{"formula": "Li4SnS4", "sg": "P-421c", "xc": "GGA-PBEsol", "volume per atom [Å³/atom]": 18.4}
{"formula": "CoGeS3", "sg": "P42/mcm", "xc": "r2SCAN meta-GGA", "volume per atom [Å³/atom]": 21.6}
{"formula": "PtBiSb", "sg": "Pca21", "xc": "r2SCAN+rVV10", "volume per atom [Å³/atom]": 24.1}
{"formula": "Ba2BiFeO6", "sg": "R-3m", "xc": "r2SCAN+U", "volume per atom [Å³/atom]": 14.2}
{"formula": "Rh2Sb", "sg": "Pnma", "xc": "r2SCAN meta-GGA", "volume per atom [Å³/atom]": 16.1, "measured": "volume = 15.89 Å³/atom (diffraction)"}
{"formula": "CaAl2Si2-type BaCd2As2", "sg": "P-3m1", "xc": "r2SCAN+rVV10", "volume per atom [Å³/atom]": 27.2}
{"formula": "KSbSe2", "sg": "C2/c", "xc": "optB86b-vdW", "volume per atom [Å³/atom]": 32.2, "measured": "KSbSe2 (P-1): volume = 30.48 Å³/atom (diffraction)"}
{"formula": "CsFeF4", "sg": "P4/mmm", "xc": "r2SCAN+U", "volume per atom [Å³/atom]": 17.0}
{"formula": "Ta5Ni2Ge3", "sg": "P21/m", "xc": "r2SCAN meta-GGA", "volume per atom [Å³/atom]": 15.5}
{"formula": "EuPt2Al2", "sg": "I4/mmm", "xc": "r2SCAN meta-GGA", "volume per atom [Å³/atom]": 19.2}
{"formula": "Hf5FeTe2", "sg": "I4/mcm", "xc": "r2SCAN+rVV10", "volume per atom [Å³/atom]": 20.2}
{"formula": "Sc3Hf3CoGa2", "sg": "P-62m", "xc": "GGA-PBE", "volume per atom [Å³/atom]": 19.9}
{"formula": "Lu2WO6", "sg": "C2/c", "xc": "HSE06 hybrid DFT", "volume per atom [Å³/atom]": 12.4, "measured": "Lu2WO6 (P2/c): volume = 11.96 Å³/atom (300 K, diffraction)"}
{"formula": "tungsten(IV) sulfide (WS2)", "sg": "Pm", "xc": "GGA-PBE", "volume per atom [Å³/atom]": 22.4, "measured": "WS2 (R3m): volume = 17.74 Å³/atom (diffraction)"}
{"formula": "Na3Ge", "sg": "P63/mmc", "xc": "GGA-PBE", "volume per atom [Å³/atom]": 27.9}
{"formula": "CaGeO3", "sg": "C2/c", "xc": "r2SCAN meta-GGA", "volume per atom [Å³/atom]": 13.4, "measured": "CaGeO3 (Pnma): volume = 10.32 Å³/atom (diffraction)"}
{"formula": "PrSeCl", "sg": "Pnma", "xc": "GGA-PBE", "volume per atom [Å³/atom]": 25.0}
{"formula": "Sc3Co2ZnIn3", "sg": "P-6", "xc": "r2SCAN meta-GGA", "volume per atom [Å³/atom]": 18.3}
{"formula": "hexagonal Laves phase TmOs2", "xc": "GGA-PBE", "volume per atom [Å³/atom]": 17.7}
{"formula": "CeNb3O9", "sg": "Ima2", "xc": "r2SCAN meta-GGA", "volume per atom [Å³/atom]": 14.0}
{"formula": "Rb2MgBr4", "sg": "I4/mmm", "xc": "r2SCAN+rVV10", "volume per atom [Å³/atom]": 33.4}
{"formula": "Cs2Co3S4", "sg": "Ibam", "xc": "r2SCAN+rVV10", "volume per atom [Å³/atom]": 23.9, "measured": "volume = 24.73 Å³/atom (diffraction)"}
{"formula": "Ho3FeAl3Si2", "sg": "P-62m", "xc": "GGA-PBE", "volume per atom [Å³/atom]": 18.8}
{"formula": "Cs2Ca2BrCl5", "sg": "P4/m", "xc": "r2SCAN+rVV10", "volume per atom [Å³/atom]": 31.7}